DFT results

1. In2Ga2SSe3 (#156): DFT-HSE06 calculated maximum gap around the Fermi energy 1.388 eV, calculated electronic gap between occupied and empty levels 1.388 eV
2. elpasolite Cs2NaYF6 (Fm-3m), S substituting for F, 8.33% S: DFT-PBEsol calculated maximum gap around the Fermi energy 3.988 eV, calculated electronic gap between occupied and empty levels 0.134 eV
3. MoSeS (#164), neutral native S interstitial, +3.6% biaxial epitaxial strain on (0001) (ordered-phase indexing), 24-atom simulation cell: r2SCANh (remark: doubtful: the cells may differ in a second way, such as a distortion that only some of them made, so their differences needn't come from the stated change) calculated maximum gap around the Fermi energy 0.393 eV, calculated electronic gap between occupied and empty levels 0.393 eV [measured: MoSeS (P3m1): band gap = 1.96 eV (film, 1 layer, 13 K, scanning tunnelling spectroscopy)]
4. ZrO2 (#68), at a (110) biaxial strain of +1.5%: DFT-PBE calculated maximum gap around the Fermi energy 4.020 eV, calculated electronic gap between occupied and empty levels 4.020 eV [measured: ZrO2 (phase not stated): band gap = 5.8 eV (gate oxide)]
5. Al5PAs2Sb2 (#8): DFT-HSE06 calculated maximum gap around the Fermi energy 1.634 eV, calculated electronic gap between occupied and empty levels 1.634 eV
6. W3MoS6Se2 (#8), neutral vacant S site (site 5 of 6), cell size N_atoms = 36: HSE06@PBE calculated maximum gap around the Fermi energy 0.928 eV, calculated electronic gap between occupied and empty levels 0.928 eV
7. BiSbS3, neutral Sb on the S site (next to 1 Bi and 2 Sb) in a sheet, cell size N_atoms = 20: AM05 calculated maximum gap around the Fermi energy 0.708 eV, calculated electronic gap between occupied and empty levels 0.000 eV
8. H4SnN2F2 (C2/m): HSE06@PBE calculated maximum gap around the Fermi energy 4.397 eV, calculated electronic gap between occupied and empty levels 4.397 eV